compound, symmetry, functional, remark, result, expt.
Cd2MgZnTe4, P2221, PBEsol, -, formation energy from the elements -0.49 eV atom⁻¹, -
Sr₂PbSnO₆, "I4/m, tetragonal", LDA, without LO-TO splitting, highest phonon wavenumber at q = 0 (without LO–TO splitting) 699 cm-1, -
ζ-Nb₂O₅, -, LDA, -, calculated smallest direct gap 2.629 eV, "Nb2O5 (orthorhombic, Pbam): band gap = 3.5 eV"
LiHgSn, P63/mmc, PBE, -, calculated electronic band gap 0.00 eV, -
zinc-blende MoN, -, PBE+D2, doubtful: it includes the strain energy of another functional's geometry, formation energy from the elements -0.24 eV atom⁻¹, MoN (phase not stated): formation enthalpy = -17 kcal/mol
TiW₂Ta₂, "Cm, monoclinic", PBE, -, shortest W–neighbor distance in the first coordination shell 2.753 Å; longest W–neighbour distance in the first coordination sphere 3.322 Å, -
Pb₂AlNbO₆, "P4/mmm, tetragonal", PBE, doubtful: it includes the strain energy of another functional's geometry, formation energy from the elements -2.25 eV atom⁻¹, -
BiVO₄, "Cmmm, orthorhombic", revPBE, -, volume 13.3 Å^3/atom, BiVO4 (Pbcn): volume = 13.44 Å³/atom (diffraction)